Calculated properties

formula, space group, system, functional, remark, result, expt.
tetradymite-type Sb2SeTe2, "R-3m, no. 166", "isolated sheet, N = 2 layers", PBE+D3(BJ), -, ionization energy 4.71 eV, -
CrCo intermetallic, "P4/mmm, no. 123", "(110)-oriented surface, 3.5 Å thick film", GGA-PBEsol, doubtful, surface energy per unit area 3.45 J m⁻², -
LuOF, "R-3m, no. 166", "(0001)-oriented surface, 6.2 Å thick film", r²SCAN, -, electron affinity 1.74 eV, -
potassium indium telluride (KInTe2), "I4/mcm, no. 140", "Pb dopant on an In site, 1 in every 8 substituted", DFT-LDA, doubtful: it includes the strain energy of another functional's geometry, energy of substitution 0.81 eV, -
rhombohedral Sn2K2O3, -, -, r²SCAN, -, formation energy per atom -1.63 eV per atom, -
HfSSe, "P-3m1, no. 164", "isolated sheet, N = 4 layers", GGA-PBE, -, electron affinity 5.07 eV, -
lithium cobalt fluoride (LiCoF4), "P2_1/c, no. 14", "(010)-oriented surface, 4.8 Å thick film", r2SCAN+rVV10, not the ground state, largest local magnetic moment (spin contribution) 2.945 Bohr magnetons, -
MnFeNi, I4mm, -, SevenNet-l3i5 (machine-learned potential), -, V/N 10.8 Å³ per atom, -
GaAl2P3, -, "(010) film, about 12 Å thick ({110} on the underlying cubic axes)", RPBE+D3, -, calculated direct band gap 1.860 eV, -
Al2InGaO6, R3, -, SevenNet-l3i5 (machine-learned potential), -, elastic stiffness constant C44 87.44 GPa; ω_max(Γ) of the simulation cell 681.0 1/cm; energy relative to the composition-weighted average of In3GaO6 and Al3GaO6 in their R3 forms 37.70 meV/atom; ν_H 0.282; longitudinal sound speed in the polycrystalline material 7.647 km/s; polycrystalline shear wave velocity 4.216 km/s, -
hafnium selenide (HfSe2), "P-3m1, no. 164", "ε_biaxial = -0.75%, strain plane (0001)", PBE+D3(BJ), -, a-axis lattice constant 3.687 angstrom; cell parameter along the c axis 6.095 angstrom, "unstrained HfSe2 (octahedral coordination, P-3m1): a = 3.748, c = 6.159 Å"
GaAlIn6P2Sb6, "Imm2, no. 44", -, WC, -, V/N 31.1 Å³ per atom, -
tin sulfide (SnS), "Pnma, no. 62", "(010)-oriented surface, 4.0 Å thick film", WC, -, ionization energy 5.06 eV, "SnS (Pnma): ionisation energy 4.71 eV (single crystal, 300 K, XPS)"
AsSbSe2Te, "R3m, no. 160", "isolated sheet, N = 3 layers", PBE+D3(BJ), -, mean NN distance 2.778 angstrom; thickness d from the bottommost to the topmost atom 25.65 angstrom; avg. interlayer spacing 9.363 angstrom, -
Ga2TeSe, "P6_3mc, no. 186", "isolated sheet, N = 4 layers", r2SCAN+D3(BJ), doubtful, electron affinity 5.04 eV, -
rhombohedral WS2, -, "isolated sheet, N = 2 layers", r2SCAN+D3(BJ)-ATM, -, ionization energy 5.53 eV, "WS2 (R3m): ionisation energy 5.74 eV (film, 1 layer)"
rocksalt MgS, "Fm-3m, no. 225", "(001)-oriented surface, 12.9 Å thick film", HSE06@PBE, -, calculated energy band gap 3.83 eV, -
rutile FeF2, -, "neutral F vacancy defect, 24-atom simulation cell", GGA-PBEsol, -, total magnetization of the cell 0.911 Bohr magnetons; largest local magnetic moment (spin contribution) 3.498 Bohr magnetons, -
RuRh, R-3m, "(11-20) surface, 8.0 Å film", GGA-PBE, -, workfunction 4.38 eV, -
NaSbSSe, "R3m, no. 160", -, PET-OMat-S (machine-learned potential), -, bulk modulus K 38 GPa, -
RbHg2 intermetallic, "Imma, no. 74", "(100)-oriented surface, 10.6 Å thick film", GGA-PBE, -, workfunction 2.77 eV, -
tantalum molybdenum nitride (TaMoN2), "P3m1, no. 156", "(11-20)-oriented surface, 4.6 Å thick film", GGA-PBEsol, -, mean NN distance 1.986 angstrom; z_max − z_min of the slab's atomic positions 3.404 angstrom; shortest interatomic contact 1.947 angstrom, -
vanadium ruthenium oxide (VRuO4), "P2_1/c, no. 14", "(010)-oriented surface, 7.1 Å thick film", DFT-LDA, -, workfunction 5.60 eV, -
AlBNP, "P-6m2, no. 187", "neutral antisite B on the Al sublattice, 48 atoms per supercell, pure elements as reference", PET-OMat-S+D3(BJ) (machine-learned potential), -, formation enthalpy 1.17 eV, -